Calculated properties

zinc-blende Si0.5Ge0.5
functional: GFN1-xTB (tight binding)
polycrystalline longitudinal sound velocity: 5.970 km s⁻¹
isotropic aggregate VS: 3.298 km s⁻¹
Debye temperature ΘD from the average sound velocity: 383.9 K

ordered W0.5Mo0.5S1.5Se0.5 (space group P3m1, trigonal), -1.6% (0001) biaxial strain
functional: rev-vdW-DF2
volume per atom: 18.1 Å³ per atom

alpha-Si3N4 (space group P31c), -3% uniaxial strain along [1-100]
functional: DFT-PBE
calculated lowest direct bandgap: 4.857 eV
measured: unstrained Si3N4 (P31c): optical gap = 5.6 eV (powder, diffuse reflectance edge)

ordered W0.25Mo0.75S2, two-dimensional crystal, +1.5% uniaxial strain along the shortest lattice vector
functional: HSE06@PBE
calculated lowest direct bandgap: 2.142 eV

Hf1 O8 Si1 Zr2 (space group I-4, tetragonal)
functional: MACE-MPA-0+D3(BJ) (machine-learned potential)
K0: 214 GPa

KEuHfCrO6 (space group F-43m)
functional: hybrid DFT (HSE06)
maximum site-projected spin moment: 6.572 Bohr magnetons

ordered Mg0.5Zn0.5O (space group R-3m, rhombohedral)
functional: r²SCAN+D3(BJ)
calculated lowest direct bandgap: 3.707 eV
measured: Mg0.5Zn0.5O (alloy, P63mc): band gap = 4.5 eV (film)

tetragonal SrCuO2
functional: DFT-PBEsol
ρ: 5.843 g cm⁻³
average nearest-neighbor distance: 2.109 Å
lattice constant a: 3.894 Å
cell parameter along the c axis: 3.434 Å
mean distance between the copper site and the 4 closest atoms: 1.947 Å
measured: a = 3.93, c = 3.43 Å (tetragonal); SrCuO2 (Cmcm): density = 5.32 g/cm³ (single crystal, X-ray density)